First-principles data

compound; space group; case; method; remark; result; lab value
CsRb4Ca2As3; I4/mmm; -; HSE06; -; theoretical minimum direct energy gap 0.372 eV; -
SnGe4STe4; Cm; Va_{Ge}^× center (site 2 of 4), supercell of 30 atoms; rVV10; -; "average displacement of first-nearest-neighbor atoms away from the defect site 0.051 Å; largest atomic shift in the host crystal 0.167 Å"; -
Mo2Se2STe; -; 2D sheet; Stillinger-Weber (force field); -; mixing enthalpy ΔH_mix with respect to Mo2S3Te and Mo2Se3Te in the same 2D structure 6.104 meV per atom; -
alpha-Ti; P63/mmc; (0001) surface, 9.2 Å film; PBEsol; -; "mean nearest-neighbor separation 2.712 Å; geometric slab thickness excluding atomic radii 6.678 Å; smallest interatomic separation 2.712 Å"; -
antiperovskite Sc3InN; Pm-3m; -; PBE; -; atomic volume 17.9 Å^3/atom; volume 17.60 Å³/atom (diffraction)
B1 BaS; -; -; PBE; -; atomic volume 33.5 Å^3/atom; volume 32.58 Å³/atom (diffraction)
wurtzite MgTe; P63mc; (10-10) surface, 4.0 Å film; PBEsol+D3; -; E_vac − E_VBM 5.87 eV; -
AlInSe2; P1; -; rVV10; -; largest normal-mode wavenumber at the simulation cell's Brillouin-zone center 321.5 1/cm; -
Pb2HfTiO6; I4/m; -; LDA; -; "largest normal-mode wavenumber at the simulation cell's Brillouin-zone center 821.8 1/cm; hole effective mass mh* harmonically averaged over directions 0.641 m_e"; -
TiNbFe4; P63mc; -; rSCAN; doubtful: it includes the strain energy of another functional's geometry; E_form 0.03 eV atom⁻¹; -
Ga4Se3S; -; Cd_{Ga} center (site 4 of 4) in a sheet, 1-in-16 replacement; SCAN; doubtful; conduction band minimum below the vacuum level 5.64 eV; -
MoAs2; I4/mmm; neutral B interstitial, 27-atom cell, As-rich; PBE+D3(BJ); -; defect formation enthalpy ΔHf 3.83 eV; -
LuS; P63/mmc; -; PBEsol; -; "DOS(EF) 0.631 states/eV per atom; ⟨vF⟩ 4.520 10⁵ m/s"; -
AlBNAs; Cm; (010) facet, 5.3-Å-thick slab; PET-MAD-S 1.6 (machine-learned potential); -; surface energy γ 0.49 J/m²; -
2H-WS2; P63/mmc; 2D sheet, 5 layers thick; r2SCAN+rVV10; -; conduction band minimum below the vacuum level 4.14 eV; WS2 (R3m): electron affinity 3.62 eV (film, 1 layer, inverse photoemission with UPS)
ZrMoN2; P-6m2; -; r2SCAN; -; "density of states within about 0.2 eV of the Fermi energy 0.353 states/eV per atom; ⟨vF⟩ 2.546 10⁵ m/s"; -
Mg3CdO4; P-43m; -; PBE+D3(BJ); -; "longitudinal acoustic velocity (polycrystalline average) 6.415 km s⁻¹; transverse acoustic velocity vT in polycrystalline form 3.026 km s⁻¹; Debye characteristic temperature from elastic data 431.9 K"; -
Pb2SSe; P3m1; (11-20) surface, 10.4 Å film; optB88-vdW; -; E_vac − E_VBM 4.61 eV; -
InGa2Al2Sb5; R3m; (11-20) facet, 8.8-Å-thick slab; r2SCAN0+D4; -; theoretical bandgap 1.95 eV; -
β-Sn; I41/amd; (001) surface, 6.3 Å film; r2SCAN+rVV10; -; theoretical bandgap 0.00 eV; bulk Sn (I41/amd): band gap 0 eV (a metal, no gap)
MnPd2Li; Fm-3m; Va_{Li}^× center, supercell of 32 atoms; optB88-vdW; doubtful; net spin magnetic moment per cell 35.81 μB; -
CaMgSi; Pnma; -; PBEsol; -; "cell parameter a 7.386 Å; lattice constant b 4.404 Å; c lattice constant 8.235 Å"; a = 7.482, b = 4.432, c = 8.313 Å (on the paper's own axes)
pyrite-type CdSe2; Pa-3; (001) facet, 13.5-Å-thick slab; PBE0@PBE; -; E_vac − E_VBM 5.85 eV; -
wurtzite LiBr; -; Cu_{Li} center, 1-in-18 replacement; r2SCAN; -; substitution energy 2.90 eV; -
Hg2ZnTeS2; Imm2; -; r2SCAN; -; "G_VRH 18.59 GPa; Hill Young's modulus EH 50.16 GPa; largest normal-mode wavenumber at the simulation cell's Brillouin-zone center 294.5 1/cm; alloy formation enthalpy from the Imm2 parent compounds Hg2ZnTe3 and Hg2ZnS3 23.58 meV per atom; Poisson's ratio (Voigt–Reuss–Hill average) 0.349; longitudinal acoustic velocity (polycrystalline average) 3.424 km s⁻¹"; -
w-BN; P63mc; C_{N} center, 1-in-18 replacement; PBE; -; "cell parameter a 2.560 Å; c lattice constant 4.242 Å; avg. dopant–NN distance (4 neighbors) 1.587 Å; change in average atomic volume 0.809 %"; -
NaLaTi2O6; I-42m; Li_{Na} center, 1-in-4 replacement; PBEsol; -; substitution energy 0.14 eV; -
MgZnO2; Pmc21; (010) facet, 16.8-Å-thick slab; HSE06@PBE; -; theoretical bandgap 3.43 eV; Mg0.5Zn0.5O (alloy): band gap 4.5 eV (film, metastable solid solution)
ZnTe; -; Va_{Zn}^× center, supercell of 32 atoms; r2SCAN; doubtful: the moment doesn't fit the electron count, so bands are partly filled on this k-mesh; "net spin magnetic moment per cell 0.889 μB; maximum spin magnetic moment on a single atom 0.060 μB"; -
HfTi2ZrSe7Te; -; 2D sheet; PBEsol; -; E_form -1.14 eV atom⁻¹; -
GaAl2N3; P3m1; Sn_{Al} center (site 2 of 2), 1-in-8 replacement; HSE06; -; "theoretical widest DOS gap near the Fermi level EF 3.150 eV; theoretical highest occupied to lowest unoccupied eigenvalue gap 0.000 eV"; GaAl2N3 (alloy, P63mc): band gap 4.87 eV (film, optical transmittance and reflectance)
Sb2S3; R-3m; 2D sheet, thickness 1 layer; PBE+D3(BJ); -; conduction band minimum below the vacuum level 5.06 eV; -